DFT results

B2 MoW [Pm-3m, #221] was studied in DFT-PBE, where its DOS near E_F (about ±0.4 eV) equals 0.539 states/eV per atom and its mixing energy relative to Mo and W in the Im-3m structure equals -10.21 meV/atom. Al substituting for Si (AlSi) (site 3 of 4) in SnSi7 [P-4m2, #115] (1 of 28 replaced) was studied in PET-OMat-S (machine-learned potential), where its substitution energy E_sub equals 0.40 eV. Ga5AlSb3P3 [Cm, #8] was studied in DFT-r2SCAN, where its calculated E_gap equals 0.43 eV. Within MACE-MPA-0 (machine-learned potential), an antiferrodistortive STO(100) slab (8.3-Å-thick slab) is found to have a surface energy σ of 0.96 J/m². Within HSE06@PBE, a lutetium tantalate(001) slab [P2/c, #13] (5.2-Å-thick slab) is found to have a calculated E_gap of 5.04 eV. Within DFT-PBEsol, MoPt [P-6m2, #187] (-1% biaxial strain in the (0001) plane) is found to have a unit-cell edge length a of 2.751 Å and a unit-cell parameter c of 4.514 Å. Within DFT (LDA), a substitutional P dopant (PGe) in diamond-cubic germanium [Fd-3m, #227] (1 of 32 replaced) is found to have a DOS near E_F (about ±0.4 eV) of 0.197 states/eV per atom. Within DFT (LDA), a neutral Sb self-interstitial (Sb_i) in aluminum antimonide [Cmc2_1, #36] (biaxial ε_∥ = +0.5% on (11-20), 32 atoms/cell) is found to have a calculated widest gap in the density of states around E_F of 0.264 eV and a calculated E_LUMO − E_HOMO of 0.000 eV. Measurements on undoped AlSb (zincblende, F-43m) find a band gap of 1.65 eV. Within DFT-PBE, In substituting for Si (InSi) (site 2 of 2) in Ge3Si3N8 [C2, #5] (1 of 6 replaced) is found to have a net μ_spin per cell of 1 Bohr magnetons and a maximum local spin moment of 0.165 Bohr magnetons. Within HSEsol, CsRbNi2Cl6 [P-6m2, #187] is found to have a calculated widest gap in the density of states around E_F of 3.957 eV, a calculated E_LUMO − E_HOMO of 3.957 eV and a maximum local spin moment of 1.665 Bohr magnetons. Within SevenNet-l3i5 (machine-learned potential), Si4GeC3 [P1, #1] is found to have a mean atomic volume of 13.8 Å³ per atom. The (11-20) surface of Pb4SnTe5 [R-3m] (6.8 Å film) was studied in DFT-r2SCAN, where its mean NN distance equals 3.081 Å, its slab thickness between the outermost nuclei equals 4.532 Å and its minimum interatomic distance equals 3.002 Å. a BC2N(110) slab [P222_1, #17] (7.7-Å-thick slab) was studied in MS2, where its E_vac − E_CBM equals 4.37 eV. a HZO(010) slab [Pc, #7] (5.0-Å-thick slab) was studied in BLYP, where its E_vac − E_CBM equals 3.63 eV. The (10-10) surface of InBi [P63/mmc] (10.8 Å film) was studied in PBE+D3(BJ) (remark: doubtful: it includes the strain energy of another functional's geometry), where its surface energy σ equals 0.57 J/m². A neutral Al vacancy (site 1 of 2) in GaAl2N3 [Cmc21] (48-atom cell) was studied in DFT-PBE, where its calculated widest gap in the density of states around E_F equals 2.467 eV and its calculated E_LUMO − E_HOMO equals 0.491 eV. When GaAl2N3 (alloy, P63mc) is measured, the band gap is 4.87 eV (film, optical transmittance and reflectance). Within DFT-PBE, a hcp cadmium(10-11) slab (14.3-Å-thick slab) (remark: doubtful: the cells may differ in a second way, such as a distortion that only some of them made, so their differences needn't come from the stated change) is found to have a surface energy σ of 0.35 J/m². Experimentally, Cd (phase not stated) has a mean surface energy of 0.675 J/m² (563 to 573 K). a TaW3Si8(010) slab [Cmmm, #65] (11.8-Å-thick slab) was studied in DFT-PBE (remark: doubtful: it includes the strain energy of another functional's geometry), where its surface energy σ equals 2.33 J/m². A thin (001)-oriented layer of Hf3C2N (about 14 Å thick, with boron in place of the outermost carbon) was studied in DFT-PBEsol, where its calculated E_gap equals 0.00 eV. Within DFT-PBE, GaAl2N2As [P2_1, #4] is found to have a mean atomic volume of 14.2 Å³ per atom. Within DFT-r2SCAN, GeSiO4 [I-4, #82] is found to have a unit-cell edge length a of 4.968 Å, a unit-cell parameter c of 7.455 Å, a calculated density of 2.973 g cm⁻³, a mean NN distance of 1.641 Å and an average distance d_avg from O to the 2 nearest atoms of 1.680 Å. Within PET-OMat-S (machine-learned potential), a SnSiC2(11-20) slab [P6_3mc, #186] (6.7-Å-thick slab) is found to have a surface energy σ of 1.70 J/m². Within rev-vdW-DF2, MoSSe [Cm, #8] is found to have an average electron effective mass of 0.63 mₑ. an AlB2N2P(100) slab [Imm2, #44] (6.4-Å-thick slab) was studied in PBE+D3, where its work function Φ equals 4.29 eV. Within DFT-r2SCAN, SnGeSi4 [C222_1, #20] is found to have a hole conductivity effective mass (directional harmonic mean) of 0.167 mₑ and an excess enthalpy over a mechanical mixture of I-4m2 GeSi2 and I-4m2 SnSi2 of 7.934 meV/atom. Within DFT-r2SCAN, neutral H in an interstitial position (H_i) in w-boron nitride [P6_3mc, #186] (36-atom host supercell) is found to have a net μ_spin per cell of 1 Bohr magnetons and a maximum local spin moment of 0.366 Bohr magnetons. Sc4InN5 [I4/mmm, #139] was studied in PET-OMat-S (machine-learned potential), where its K_0 equals 184 GPa. An ultrathin sheet of CdNiO2 was studied in DFT-PBEsol, where its magnetic moment per atom equals 0.36 μB/atom. Within SCAN, Ga2AlP3 [Imm2, #44] is found to have a calculated minimum direct energy gap of 2.304 eV. Within DFT-PBE, CaF2-type cobalt disilicide is found to have a DOS near E_F (about ±0.4 eV) of 0.349 states/eV per atom. Cd2SnO4 [Fd-3m] was studied in DFT-r2SCAN, where its calculated E_gap equals 0.73 eV. Ga5P4Sb [Cm, #8] was studied in GFN1-xTB (tight binding), where its mean atomic volume equals 23.7 Å³ per atom.